Formula  Symmetry  Case  experiment  Functional  Remark  Result
Ru₂HfVN₄  #160  -  -  GGA-PBEsol  -  ΔHf -0.53 eV atom⁻¹
RbCuCrTe₂  #119  -  -  MS-PBEl  -  electronic density of states near the Fermi level (within about 0.2 eV) 0.395 states/eV per atom; spin polarization near the Fermi level 100 %; maximum spin magnetic moment on a single atom 3.796 Bohr magnetons
Na₂CoF₆  #225  -  -  GGA-PBEsol  -  electronic density of states near the Fermi level (within about 0.2 eV) 0.750 states/eV per atom; spin polarization near the Fermi level -100 %; maximum spin magnetic moment on a single atom 0.792 Bohr magnetons
BiFeO₃  #160  -  BiFeO3 (R3c): ordered moment 3.9 μB (for Fe, give or take 0.2, including the spin that spreads onto neighbouring oxygen, at 5 K, by inelastic neutron scattering, on a single crystal)  rSCAN  -  maximum spin magnetic moment on a single atom 4.146 Bohr magnetons
Heusler MnCo₂Si  -  biaxially strained by +0.8% in the (001) plane  unstrained MnCo2Si (Heusler, Fm-3m): ordered moment 3.57 μB (for Mn)  WC  -  electronic density of states near the Fermi level (within about 0.2 eV) 0.308 states/eV per atom; average band velocity magnitude at EF 5.044 10⁵ m/s; spin polarization near the Fermi level 98.71 %; maximum spin magnetic moment on a single atom 2.866 Bohr magnetons
KBa₂O₆I  #148  ε_[112̄0] = -0.8%, uniaxial  -  vdW-DF-cx  doubtful: the cells may differ in a second way, such as a distortion that only some of them made, so their differences needn't come from the stated change  computed band gap 2.99 eV
Pu2SOCl2  P-4m2  -  -  LDA+U  -  maximum spin magnetic moment on a single atom 4.633 Bohr magnetons
alpha-LiIO₃  -  +2% strain along the [0001] axis, no transverse cell relaxation  unstrained LiIO3 (P63): highest zone-centre phonon 848 cm⁻¹ (single crystal, E1 polar mode, Raman)  GGA-PBEsol  without LO-TO splitting  highest phonon wavenumber at q = 0 (without LO–TO splitting) 777 cm-1